First-principles data

r2SCAN+rVV10 run on Os(0001) on MoN(10−10) (δ-MoN structure) finished: ideal work of separation (W_sep) = 3.62 J m⁻², work of adhesion (limited to the metal's work of cohesion) = 3.62 J m⁻², contact angle = 90.3 °, equilibrium interfacial distance d_0 = 1.88 angstrom
r2SCAN+rVV10 run on Fm-3m ZrB12(111) on top of Fm-3m YB12(111), coincidence cell 2 finished: separation work = 6.64 J m⁻², d_min (film–substrate) = 1.77 angstrom, ΔΦ (ZrB12 relative to YB12) = -0.817 eV
r2SCAN+rVV10 run on Fm-3m TaC(100) on top of P63/mmc BN(0001) (remark: this method failed a lab check: work of separation) finished: separation work = 0.511 J m⁻²
r2SCAN+rVV10 with HSE06 band edges run on I41/amd LuPO4(100)/Pnma GeS(100) heterojunction finished: valence band offset E_v(LuPO4) − E_v(GeS) = -3.80 eV, conduction band offset E_c(LuPO4) − E_c(GeS) = 2.80 eV
DFT-r2SCAN run on rock salt zirconium nitride (Fm-3m) finished: average volume per atom = 12.1 A^3/atom; vs expt.: volume 11.99 Å³/atom (diffraction)
r2SCAN+rVV10 with HSE06 band edges run on F-43m YNiSb(110)/Fm-3m Rb2S(110) heterojunction finished: valence band offset E_v(YNiSb) − E_v(Rb2S) = 2.75 eV, conduction band offset E_c(YNiSb) − E_c(Rb2S) = 0.187 eV
r2SCAN+rVV10 with HSE06 band edges run on I-42d CuInS2(110) on Pm-3m PbTiO3(110) finished: valence band offset E_v(CuInS2) − E_v(PbTiO3) = 1.62 eV, conduction band offset E_c(CuInS2) − E_c(PbTiO3) = 0.0988 eV
r2SCAN+rVV10 run on Fm-3m Rh(110) on top of F-43m DyNiSb(110) (remark: this method failed a lab check: work of separation) finished: separation work = 3.65 J m⁻²